crystal  symmetry  system  functional  magnetic moment [μB per atom]  observed
Fe₃Co₄Pt  Cmmm  -2.4% uniaxial strain along [001]  AM05  1.87  -
L12 Ni3Mn  Pm-3m  +1% biaxial strain in the (111) plane  WC  1.17  unstrained Ni3Mn (Cu3Au type, Pm-3m): saturation moment per atom 1.1 μB (0 K, ordered)
CuZnCr₄O₈  F4̄3m  -  r²SCAN  0.79  -
Ag2MnSnS4  I-42m  -  revPBE  0.62  -
CoTiO3  R-3  +1.5% biaxial strain in the (10-10) plane  PBE  0.60  -
CoCu  I4₁/amd  -  r²SCAN  0.95  -
Cu₂CoSnS₄  Fmm2  +3% uniaxial strain along [010]  LDA  0.00  -
LiVTe₂  R3̄m  -  PBEsol  0.51  -
hexagonal Gd2O3  P-3m1  -  r2SCANh  2.80  -
L10 NiFe  P4/mmm  started as Cmmm  PBE  1.58  NiFe (alloy, Fm-3m): saturation moment per atom 1.64 μB (magnetic induction)
Ni₂ReO₆  P4₂/mnm  -  PBE+U  0.33  -
CoCdZn₂O₄  Pm  -  PBE  0.38  -